Computed values

According to DFT (r2SCAN), trigonal AlB3P2As2 (#156) has a unit-cell edge length a of 3.405 Å, a unit-cell edge length c of 11.66 Å, a mass density of 3.846 g/cc and an average nearest-neighbor distance ⟨dNN⟩ of 2.059 Å.
According to r2SCAN+rVV10, trigonal SrH2S2 (#164) has a unit-cell edge length a of 4.625 Å, a unit-cell edge length c of 5.829 Å, a mass density of 2.365 g/cc and an average nearest-neighbor distance ⟨dNN⟩ of 1.674 Å.
As measured, BaAg2Ge2 (I4/mmm) has a = 4.58, c = 10.69 Å (diffraction). At the DFT-PBEsol level, tetragonal BaAg2Ge2 (barium silver germanide) (#139) shows a unit-cell edge length a of 4.569 Å, a unit-cell edge length c of 10.59 Å, a mass density of 7.486 g/cc and an average nearest-neighbor distance ⟨dNN⟩ of 2.772 Å.
At the DFT (r2SCAN) level, monoclinic Sc6As2PSe3 (#12) shows a unit-cell edge length a of 12.15 Å, a b-axis length of 5.429 Å, a unit-cell edge length c of 7.685 Å, a mass density of 4.742 g/cc, an average nearest-neighbor distance ⟨dNN⟩ of 2.689 Å and an angle between the a and c axes of the conventional cell of 108.3 deg.
According to DFT (r2SCAN), CaYAu2Ga4 (Amm2) has a unit-cell edge length a of 6.641 Å, a b-axis length of 4.494 Å, a unit-cell edge length c of 10.29 Å, a mass density of 8.670 g/cc and an average nearest-neighbor distance ⟨dNN⟩ of 2.736 Å.
At the hybrid DFT (HSE06) level, hexagonal Rb2NaP (rubidium sodium phosphide) (#194) (biaxial ε∥ = -0.75%, (0001) plane) shows a unit-cell edge length a of 5.255 Å, a unit-cell edge length c of 11.38 Å, a mass density of 2.745 g/cc, an average nearest-neighbor distance ⟨dNN⟩ of 3.283 Å, a min. Rb–1NN distance of 3.533 Å and a first-shell Rb bond distance (max.) of 3.879 Å.
According to DFT (r2SCAN), tetragonal BeCd4S5 (beryllium cadmium sulfide) (#82) (at p = 2 GPa) has a unit-cell edge length a of 8.833 Å, a unit-cell edge length c of 5.643 Å, a mass density of 4.668 g/cc, an average nearest-neighbor distance ⟨dNN⟩ of 2.311 Å, a min. Be–1NN distance of 2.114 Å and a first-shell Be bond distance (max.) of 2.114 Å.
At the DFT (r2SCAN) level, triclinic Ti4Ta4CrMo intermetallic (#2) (biaxial ε∥ = -2.4%, (001) plane) shows a unit-cell edge length a of 5.237 Å, a b-axis length of 5.240 Å, a unit-cell edge length c of 6.423 Å, a mass density of 10.87 g/cc, an average nearest-neighbor distance ⟨dNN⟩ of 2.620 Å and a min. Ti–1NN distance of 2.603 Å.
At the hybrid DFT (HSE06) level, Cu2ZnSiSSe3 (Cm) (+1.6% biaxial strain in the (001) plane) shows a unit-cell edge length a of 7.823 Å, a b-axis length of 7.891 Å, a unit-cell edge length c of 6.660 Å, a mass density of 4.860 g/cc, an average nearest-neighbor distance ⟨dNN⟩ of 2.282 Å and a min. Se–1NN distance of 2.299 Å.
At the DFT (r2SCAN) level, cubic SrLaAuIn intermetallic (#216) shows a unit-cell edge length a of 7.794 Å, a mass density of 7.553 g/cc and an average nearest-neighbor distance ⟨dNN⟩ of 3.375 Å.
Experimentally, Ag3AuSe2 (fischesserite, I4132) has a density of 9.05 g/cm³ (calculated from X-ray cell). According to DFT (r2SCAN), rhombohedral Ag3AuSe2 (silver gold selenide) (#155) has a unit-cell edge length a of 7.377 Å, a unit-cell edge length c of 8.516 Å, a mass density of 8.422 g/cc, an average nearest-neighbor distance ⟨dNN⟩ of 2.641 Å, a min. Au–1NN distance of 2.476 Å and a first-shell Au bond distance (max.) of 2.476 Å.
At the DFT (r2SCAN) level, tetragonal ordered Cd0.25Zn0.75Te (#115) shows a unit-cell edge length a of 4.390 Å, a unit-cell edge length c of 12.51 Å, a mass density of 5.639 g/cc and an average nearest-neighbor distance ⟨dNN⟩ of 2.676 Å.